crystal & space group & case & method & remark & result & measured \\
\hline
AuCuAl2Se4 & I-4 & - & HSE & - & calculated direct band gap 1.773 eV; hole effective mass (harmonic mean over directions) 0.486 mₑ & - \\
Rb2PbSb2 & Ibam & - & GGA-PBEsol & - & average volume per atom 43.7 Å³ per atom & - \\
Ba2AuAs & R3m & - & r²SCAN & - & total energy with respect to the Fm-3m structure 65.09 meV/atom & - \\
LiYTe2 & R-3m & - & PET-OMAD-S (machine-learned potential) & without LO-TO splitting & highest-frequency Γ mode without LO–TO splitting 228 cm-1 & - \\
monoclinic Ag3NbS2Te2 & C2, #5 & - & HSE & - & average volume per atom 27.9 Å³ per atom & - \\
triclinic ordered BaAs1.25P1.75 & P1, #1 & - & GGA-PBEsol & - & B0 39 GPa & - \\
orthorhombic Ag2HgS2SnTe2 & Fmm2, #42 & - & HSE12+SOC & - & average volume per atom 29.1 Å³ per atom & - \\
tetragonal AuBaGa3 & I4mm, #107 & - & r²SCAN & - & electronic DOS in a window of about ±0.2 eV centered on the Fermi energy 0.395 states/eV per atom & - \\
hexagonal SnTe & P6_3/mmc, #194 & - & PET-OMat-S (machine-learned potential) & - & average volume per atom 33.5 Å³ per atom & SnTe (Fm-3m): volume 31.11 Å³/atom (diffraction) \\
rhombohedral VW4 & R-3m, #166 & - & HSE & - & electronic DOS in a window of about ±0.2 eV centered on the Fermi energy 0.326 states/eV per atom & - \\
tetragonal AsLaMn & P4/nmm, #129 & - & vdW-DF-C09 & - & average volume per atom 20.1 Å³ per atom & - \\
monoclinic O3PdSr & C2/m, #12 & - & GGA-PBEsol & - & B0 88 GPa & - \\
CaIrSn & P4/nmm & at 1.5 GPa & GGA-PBEsol & without LO-TO splitting & highest-frequency Γ mode without LO–TO splitting 214 cm-1 & - \\
tetragonal Al3CoPt2 & P4/mmm, #123 & -0.75% uniaxial strain along [110] & GGA-PBEsol & - & average volume per atom 13.2 Å³ per atom & - \\
trigonal BaCo2F6 & P-31m, #162 & +1.6% uniaxial strain along [11-20] & r²SCAN & - & average volume per atom 15.7 Å³ per atom & - \\
monoclinic Ba2O9V3 & P2_1, #4 & +0.5% biaxial strain in the (001) plane & r²SCAN & - & lattice constant a 8.356 Å; unit-cell edge length b 5.926 Å; cell length c 9.337 Å; mass per unit volume 4.513 g cm⁻³; avg. NN distance rNN 1.835 Å; minimum first-shell distance around Ba 2.632 Å & Ba2O9V3 (P21): a = 8.117, b = 5.97, c = 9.29 Å (single crystal, single-crystal diffraction, on the paper's own axes) \\